{"compound": "Cd₅HgS₄Se₂", "space_group": "#156", "method": "DSH", "calculated widest gap near the Fermi level [eV]": 1.754, "calculated gap between filled and empty levels [eV]": 1.754}
{"compound": "layered perovskite strontium orthotitanate", "experiment": "band gap 3.33 eV (Ruddlesden-Popper n=1 layered perovskite, tetragonal, powder, UV-Vis diffuse reflectance)", "method": "PBEsol+U", "calculated widest gap near the Fermi level [eV]": 2.350, "calculated gap between filled and empty levels [eV]": 2.350}
{"compound": "wollastonite-type calcium metagermanate", "system": "Bi(Ca) (site 3 of 3), 1-in-6 replacement", "method": "r2SCAN+rVV10", "calculated widest gap near the Fermi level [eV]": 3.832, "calculated gap between filled and empty levels [eV]": 0.000}
{"compound": "HfZrSn₂S₈", "space_group": "#119", "system": "neutral Hf(Sn) (site 1 of 2), cell size N_atoms = 24", "method": "GW (G₀W₀@r2SCAN)", "calculated widest gap near the Fermi level [eV]": 2.571, "calculated gap between filled and empty levels [eV]": 2.571}